Task: estimate the r²SCAN+rVV10 result for Pm-3m ZrRu(110) on Fm-3m CaO(100) (remark: this method failed a lab check: work of separation).
Answer: work of separation 1.07 J/m²

Q: What does r2SCAN meta-GGA give for Ta₈ZnAl intermetallic in P4/mmm, No. 123?
A: The formation energy is -0.06 eV/atom.

Q: What does r²SCAN+rVV10 with HSE06 band edges give for LiBr(110)/InSe(0001) (P6₃/mmc)?
A: The valence offset (film less substrate) is -1.54 eV and the conduction offset (film less substrate) is 3.48 eV.

Task: estimate the r²SCAN+rVV10 with HSE06 band edges result for Fm-3m CoSi2(111) on Cmc21 Si2N2O(010) (remark: this method failed a lab check: a barrier's change between two metals on one substrate).
Answer: electron barrier 3.83 eV and hole barrier 2.82 eV

Task: estimate the r2SCAN meta-GGA result for the palladium aluminum oxide PdAlO₂ in R-3m, No. 166.
Answer: bulk modulus 207 GPa

Task: estimate the r²SCAN+rVV10 with HSE06 band edges result for LiF(100)/Ba₂SnO₄(001).
Answer: valence offset (film less substrate) -3.34 eV and conduction offset (film less substrate) 4.08 eV

Task: estimate the r2SCAN meta-GGA result for LaSc₂₆Bi₁₃ intermetallic in P4mm, No. 99 (partner: MgO(001)).
Answer: work of adhesion to MgO(001) by r2SCAN 1.69 J/m² and wetting ratio with MgO(001) by r2SCAN 1.23

Q: What does r²SCAN+rVV10 give for Sc₃InN(100)/KCl(100) (remark: this method failed a lab check: work of separation)?
A: The work of separation is 0.697 J/m².

Q: What does r²SCAN+rVV10 give for Fd-3m C(110) on R-3m Cs2O(0001)?
A: The shortest distance across is 3.36 Å.

Q: What does r²SCAN+rVV10 give for PbSe(100)/CuAlTe₂(110), coincidence cell 3?
A: The work of separation is 0.463 J/m², the shortest distance across is 2.41 Å and the interface dipole is -0.905 eV.

Task: estimate the HSE06 with spin-orbit coupling where it matters, averaged at 300 K result for In₃ClF₂ in P4/nmm, No. 129.
Answer: mean hole mass in HSE06 2.93 mₑ

Q: What does r²SCAN+rVV10 give for Fm-3m Al(111) on R-3m Sr2NI(10-14) (remark: this method failed a lab check: work of separation)?
A: The work of separation is 1.03 J/m².

Q: What does r²SCAN+rVV10 give for cubic CuI(110)/GeS(001)?
A: The work of separation is 0.241 J/m², the shortest distance across is 2.34 Å and the interface dipole is 0.0678 eV.

Task: estimate the r²SCAN+rVV10 result for La₂O₂S(0001)/InSe(0001) (P6₃/mmc).
Answer: work of separation 0.409 J/m², shortest distance across 3.38 Å and interface dipole 0.0870 eV

Task: estimate the r²SCAN+rVV10 with HSE06 band edges result for In(110) on AgCd₂GaS₄(100) (remark: this method failed a lab check: a barrier's change between two metals on one substrate).
Answer: electron barrier 0.581 eV and hole barrier 1.64 eV

Q: What does a dielectric-dependent hybrid with spin–orbit coupling give for the interface of β-Ga₂O₃ with β-Al₁.₅Ga₀.₅O₃, pseudomorphic on β-Al₀.₅Ga₁.₅O₃(010)?
A: The electron barrier from the first layer into the second is 1.49 eV, the calculated first layer's gap is 5.16 eV and the calculated second layer's gap is 6.78 eV.

Q: What does r2SCAN meta-GGA give for Sr7In3O2 in Cmmm?
A: The density is 4.80 g/cm³, the energy above competing phases is 6 meV/atom, the cohesive energy is 3.43 eV/atom and the states at Fermi level is 0.32 per eV per atom.

Q: What does r²SCAN with hybrid band edges give for amorphous Al0.8P0.2O1.7 on GaN (remark: a learned potential made the glass)?
A: The hole barrier is 1.55 eV.

Task: estimate the r²SCAN+rVV10 with HSE06 band edges result for Pnma SrZrO3(001) on F-43m GaAs(110).
Answer: valence offset (film less substrate) -3.56 eV and conduction offset (film less substrate) 0.433 eV

Q: What does r²SCAN+rVV10 with HSE06 band edges give for BAs(110)/BeO₂H₂(001)?
A: The valence offset (film less substrate) is 4.89 eV and the conduction offset (film less substrate) is -0.960 eV.

Task: estimate the HSE06 with spin–orbit coupling result for In0.375Ga0.625As0.4375Sb0.5625/In0.5625Al0.4375As0.6875Sb0.3125 on InAs(001).
Answer: electron barrier from the first layer into the second 0.239 eV, hole barrier from the first layer into the second 0.320 eV, calculated first layer's gap 0.323 eV and calculated second layer's gap 0.882 eV

Task: estimate the r2SCAN meta-GGA result for NaSi₂N₃ in P3₁, No. 144.
Answer: volume 10.5 Å³/atom
When NaSi2N3 (Cmc21) is measured, the volume is 10.59 Å³/atom (293 K, diffraction).

Task: estimate the r²SCAN+rVV10 with HSE06 band edges result for CaF₂(111)/BaAgSb(10-10).
Answer: valence offset (film less substrate) -6.50 eV and conduction offset (film less substrate) 2.64 eV

Task: estimate the r²SCAN+rVV10 with HSE06 band edges result for Ni₃B(010) on Na₂Te(110), coincidence cell 2 (remark: this method failed a lab check: a barrier's change between two metals on one substrate).
Answer: electron barrier 0.855 eV and hole barrier 1.86 eV